First-principles data

In4GaAs5 [R3m] / PET-MAD-S 1.6 (machine-learned potential) / volume per atom: 27.3 Å^3/atom
tungsten disilicide [Fm-3m, cubic] / PBEsol / density of states N(E) averaged over approximately EF ± 0.2 eV: 0.773 states/eV per atom / relative energy E_rel (reference: P6222 structure): 857.4 meV atom⁻¹
Ti2HfTa2Si5 [R3m] / PET-OMAD-S (machine-learned potential) / heat of formation: -0.38 eV per atom
CdZnTe2 [P3m1, trigonal], [11-20] axis strained uniaxially by -2% / rev-vdW-DF2 / hole effective mass (harmonic mean over directions): 0.137 m_e / E_strain: 1.675 meV atom⁻¹ / tension-positive uniaxial stress: -0.871 GPa
Sc2AsPO8 [I-4m2], +1.5% biaxial strain in the (001) plane / r2SCAN / lattice strain perpendicular to the (001) planes: -0.853 %
HfTi2NbO8 [Imm2] / MACE-MPA-0 (machine-learned potential) / min. optical phonon freq. at Γ (imag. as negative): 60.78 1/cm
ZnSO4 [Pnma], -0.8% uniaxial strain along [010] / PET-OMAD-S+D3(BJ) (machine-learned potential) / volume per atom: 11.1 Å^3/atom [lab value: unstrained ZnSO4 (Pnma): volume 11.55 Å³/atom (diffraction)]
AlSc2InN4 [P4/mmm, tetragonal] / PBEsol / D_calc: 5.424 g/cm³ / mean nearest-neighbour distance: 2.218 angstrom / lattice parameter a: 4.437 angstrom / cell length c: 4.475 angstrom / average distance from the Al site to its 6 nearest neighbors: 2.225 angstrom
lithium indium selenide [P3m1, trigonal] / MACE-MPA-0 (machine-learned potential) (remark: without LO-TO splitting) / ω_max(Γ): 379 1/cm
CaAu5 [F-43m] / PBE / volume per atom: 20.2 Å^3/atom
Zr3Si3N8 [P-6, hexagonal] / PBEsol / calculated minimum direct energy gap: 2.055 eV
Ti4In2SiO [P-3m1] / r2SCAN / heat of formation: -0.82 eV per atom
FePt2Ni9 [P4/mmm, tetragonal] / PBEsol / density of states N(E) averaged over approximately EF ± 0.4 eV: 1.262 states/eV per atom / spin polarisation of the electronic states near the Fermi level: -50.31 % / largest on-site spin moment: 2.823 μB
α-Ga2O3 [R-3c] / LDA / calculated band gap: 2.75 eV [lab value: band gap 5.1 eV (α, corundum)]
AuCu9In2 [Cmmm, orthorhombic], pressurized to 6 GPa / SevenNet-l3i5 (machine-learned potential) / volume per atom: 13.5 Å^3/atom
Re2CuGa [P4/mmm] / PET-OMat-S (machine-learned potential) / stiffness matrix element C44: 152.2 GPa / Poisson's ratio (Hill): 0.374
4H-elemental silver [P63/mmc, hexagonal], [0001], [11-20] shear strain component = +3% / SCC-DFTB (tight binding) (remark: doubtful: the differences between the cells may be largely numerical noise or rounding) / density of states N(E) averaged over approximately EF ± 0.2 eV: 0.343 states/eV per atom
lithium tantalate [Cmcm, orthorhombic] / PBEsol / heat of formation: -2.60 eV per atom [lab value: LiTaO3 (rhombohedral, R3c): formation enthalpy -1416 kJ/mol, or -2.935 eV/atom (powder, 298 K, oxide melt solution calorimetry with thermochemical cycle)]
SnSb2Te4, 2D sheet / PBE / VBM depth below vacuum: 4.93 eV
Sn2S3Se [Cm], at 3 GPa / PBE+D3(BJ) (remark: doubtful) / conduction-band effective mass: 0.27 m_e
SnSi2Ge3 [P3m1, trigonal] / GFN1-xTB (tight binding) (remark: without LO-TO splitting) / ω_max(Γ): 340 1/cm
MgZnO2 [R-3m] / rigid-ion Morse (force field) / relative energy E_rel (reference: Pmmn structure): -0.71 meV atom⁻¹
cubic hafnia [Fm-3m, cubic] / PBE / D_calc: 10.57 g/cm³ / mean nearest-neighbour distance: 2.206 angstrom / lattice parameter a: 5.096 angstrom / average distance from the Hf site to its 8 nearest neighbors: 2.206 angstrom [lab value: density 10.43 g/cm³ (cubic), a = 5.11 Å (cubic)]
FeNiO2 [P4/mmm, tetragonal] / MACE-MPA-0 (machine-learned potential) (remark: without LO-TO splitting) / ω_max(Γ): 429 1/cm
Co4Cu3Al7 [P3m1, trigonal], [11-20] axis strained uniaxially by -0.8% / PBE / calculated band gap: 0.00 eV
NbMoN2 [P-3m1, trigonal] / RPBE / density of states N(E) averaged over approximately EF ± 0.2 eV: 0.405 states/eV per atom / average Fermi velocity: 5.836 10⁵ m/s
ScInO3 [R3c, rhombohedral] / PET-OMAD-S (machine-learned potential) / volume per atom: 12.2 Å^3/atom
Na2CuClBr2 [P3m1] / PBE / heat of formation: -1.16 eV per atom
KSrWNbO6 [F-43m, cubic] / r2SCAN / lattice parameter a: 7.977 angstrom / D_calc: 6.535 g/cm³ / mean nearest-neighbour distance: 2.145 angstrom
Li2HOCl [Pnma, orthorhombic], +2.4% (001) biaxial strain, out-of-plane dimension fixed / HSE06@PBE / calculated band gap: 6.84 eV
wurtzite ZnS [P63mc] / PBEsol / static εr: 8.8 [lab value: ZnS (F-43m): static permittivity 8.32 (experimental value quoted from earlier work)]
ZrNiSi2 [Pmn21, orthorhombic] / PBE / D_calc: 5.906 g/cm³ / mean nearest-neighbour distance: 2.467 angstrom / lattice parameter a: 3.881 angstrom / unit cell dimension b: 5.714 angstrom / cell length c: 5.226 angstrom / average distance from the Zr site to its 16 nearest neighbors: 3.046 angstrom